Computed values

[PBE+D3(BJ)] WMo3S8 (space group Imm2), -1% biaxial strain in the (010) plane: atomic volume = 17.0 Å3/atom
[PBEsol] MnAuZn2 (space group P4/mmm): atomic volume = 14.1 Å3/atom
[PET-OMAD-S (machine-learned potential)] ε-Ti2N: atomic volume = 12.0 Å3/atom [expt.: volume = 12.37 Å³/atom (diffraction)]
[PBEsol] PtPdGe2 (space group Pmc21), uniaxially strained by +3% along [001]: atomic volume = 16.1 Å3/atom
[PBEsol] Rb2SbBr6 (space group Fm-3m), (001) plane strained biaxially by -2%: atomic volume = 32.6 Å3/atom [expt.: unstrained Rb2SbBr6 (I41/amd): volume = 34.54 Å³/atom (diffraction)]
[MACE-MPA-0 (machine-learned potential)] Cd3MgZn2O6 (space group P31m), uniaxially strained by +0.5% along [11-20]: atomic volume = 14.6 Å3/atom
[r2SCAN] diopside (CaMgSi2O6) (space group C2/c), +1% biaxial strain in the (001) plane: atomic volume = 11.2 Å3/atom [expt.: unstrained CaMgSi2O6 (C2/c): volume = 10.93 Å³/atom (10 K, diffraction)]
[PET-OMat-S+D3(BJ) (machine-learned potential)] AlBN2 (space group P-4m2), (001) plane strained biaxially by -3.6%: atomic volume = 7.6 Å3/atom
[PET-OMAD-S (machine-learned potential)] Mg2Sn2As3 (space group R3m): atomic volume = 22.8 Å3/atom
[r2SCAN] KLaSn2Se6 (space group P4/mmm): atomic volume = 29.2 Å3/atom
[PBE+D3] Ba2PSbO6 (space group Fm-3m): atomic volume = 13.7 Å3/atom
[SevenNet-0 (machine-learned potential)] dolomite-type BaB2TiO6 (space group R-3), +2% uniaxial strain along [0001]: atomic volume = 12.6 Å3/atom [expt.: unstrained BaB2TiO6 (R-3): volume = 11.92 Å³/atom (diffraction)]
[rVV10] In2NP (space group P-6m2): atomic volume = 22.4 Å3/atom
[PBE] MgPdO2 (space group Pmna): atomic volume = 12.4 Å3/atom
[PET-OMat-S (machine-learned potential)] Tl2Cu2SnS4 (space group Ibam): atomic volume = 23.5 Å3/atom [expt.: volume = 22.58 Å³/atom (175 K, diffraction)]
[r2SCAN] FePd (space group R-3m): atomic volume = 13.8 Å3/atom